Calculated properties

ordered Si2.5Ge0.5P4 in Pm | DFT-PBEsol | ΔE_f: 0.08 eV atom⁻¹
ordered Sn0.1Ge0.7Si0.2 in R3m, +2.25% biaxial strain parallel to (0001), zero out-of-plane strain | DFT-PBE (remark: doubtful) | N(E) within ~0.2 eV of E_F: 0.041 states/eV per atom
NbCu in R-3m | DFT-PBEsol | ΔE_f: 0.26 eV atom⁻¹
InCu7O4 in C2/m, -3% biaxial strain in the (001) plane, other dimensions held | DFT-r2SCAN (remark: doubtful: the gap is so narrow that the bands may be crossed or inverted) | calculated lowest direct bandgap: 0.423 eV
BAlN2 in P3m1 | DFT-PBEsol (remark: without LO-TO splitting) | highest-frequency Γ mode without LO–TO splitting: 1020 cm⁻¹
ZrTiTaN3 in P3m1 | PET-OMat-S (machine-learned potential) | Hill shear modulus: 124.0 GPa | Young's modulus (Voigt–Reuss–Hill average): 323.6 GPa | C11: 423.4 GPa | C12: 176.2 GPa | C13: 223.1 GPa | C33: 395.1 GPa
shandite-type Ni3Sn2S2, (10-10)-plane biaxial strain: +1% | DFT-PBEsol | N(E) within ~0.2 eV of E_F: 0.524 states/eV per atom | energy relative to the unstrained structure: 1.483 meV/atom | average in-plane stress (tensile positive): 1.490 GPa
VNiSi4 in R-3m | PET-OMat-S (machine-learned potential) | lowest zone-centre optic mode frequency (negative when imaginary): 159.8 cm⁻¹
CdHg2Te3 in Imm2 | RPBE | ΔE_f: -0.36 eV atom⁻¹
MoReS4, sheet, +1.6% biaxial strain in its plane | CHGNet 0.3.0 (machine-learned potential) | energy relative to the unstrained structure: 5.854 meV/atom | mean in-plane 2D stress (positive = tensile): 1.913 N/m
lithium antimonide (Li3Sb) in Fm-3m | DFT-HSE06 | calculated energy gap: 1.28 eV [lab value: band gap = 1.25 eV (β)]
ordered SnS1.5Se0.5 in P3m1 | r²SCAN+rVV10 | calculated lowest direct bandgap: 1.546 eV
lutetium scandate (LuScO3) in R3m, [0001] axis strained uniaxially by +3% | PET-OMat-S (machine-learned potential) | energy relative to the unstrained structure: 5.975 meV/atom | applied uniaxial stress (σ > 0 for tension): 4.941 GPa
GaB3N3Sb in Pmm2 | TPSS | N(E) within ~0.2 eV of E_F: 0.124 states/eV per atom
Al2NP in R3m, [1-100] axis strained uniaxially by +1% | DFT-PBEsol | energy relative to the unstrained structure: 0.423 meV/atom | applied uniaxial stress (σ > 0 for tension): 1.082 GPa
Pb3Ti2SnO9 in Pm, [010] axis strained uniaxially by +0.8% | DFT-PBE | calculated energy gap: 2.04 eV
Pb2ZrGeO6 in Amm2 | DFT-HSE06 | calculated lowest direct bandgap: 3.634 eV
CsCl-type RbI in Pm-3m, -2% biaxial strain in the (001) plane | DFT-PBEsol | D_calc: 4.418 g cm⁻³ | average nearest-neighbour interatomic distance: 3.730 Å | minimum first-shell distance around Rb: 3.730 Å | distance from rubidium to the furthest atom in its first coordination sphere: 3.730 Å | lattice strain perpendicular to the (001) planes: 0.835 % [lab value: unstrained RbI (Fm-3m): density = 3.577 g/cm³ (single crystal, 240 K)]
ScBi2AlO6 in R3 | DFT-PBEsol | electron effective mass: 1.12 m_e
Si7C6Ge in R3m, at 4 GPa | rev-vdW-DF2 | V/N: 11.7 Å³ per atom
spinel zinc indate | DFT-PBE | transverse acoustic velocity v_T in polycrystalline form: 2.998 km/s | θ_D from elastic constants: 421.9 K
tetragonal dimanganese antimonide in P4/nmm, (001)-plane biaxial strain: -2.4% | SevenNet-l3i5 (machine-learned potential) | V/N: 15.9 Å³ per atom [lab value: unstrained Mn2Sb (P4/nmm): volume = 18.17 Å³/atom (diffraction)]
CoPtNi2 in P2/m | WC | net magnetization: 0.86 Bohr magnetons per atom
Cr3ZnFe8O16 in P-4m2 | PBE+U | largest atomic spin magnetic moment: 4.270 Bohr magnetons
W2MoReS8 in P3m1, P = 4 GPa | GFN1-xTB (tight binding) (remark: doubtful: it relaxed to a cell whose proportions differ from the given one's by over 8%) | N(E) within ~0.4 eV of E_F: 0.229 states/eV per atom
Ba6Cr2W3O18 in R-3m | DFT-r2SCAN | largest atomic spin magnetic moment: 2.800 Bohr magnetons
W2Mo2S5Se3 in Pm, [100] axis strained uniaxially by -2.4% | PBE+D3(BJ) | distance from molybdenum to the furthest atom in its first coordination sphere: 2.528 Å | mean strain normal to the load axis: 0.442 %
4H hexagonal silver, sheared by +2.25% between the [1-100] and [0001] axes | PW91 | N(E) within ~0.2 eV of E_F: 0.276 states/eV per atom | mean carrier speed at the Fermi energy: 13.39 10⁵ m/s
Li4AgF5 in I4/mmm | DFT-PBE | reciprocal of the direction-averaged inverse hole effective mass: 1.035 m_e
MgGePBi in R3m, +1.6% [1-100] uniaxial strain, lateral dimensions fixed | PBE+SOC (remark: doubtful) | N(E) within ~0.2 eV of E_F: 0.216 states/eV per atom
SnSrTiZrO6 in F-43m | DFT-HSE06 | calculated lowest direct bandgap: 4.014 eV
umangite (Cu3Se2), (001)-plane biaxial strain: +2% | DFT-r2SCAN | lattice strain perpendicular to the (001) planes: -2.398 %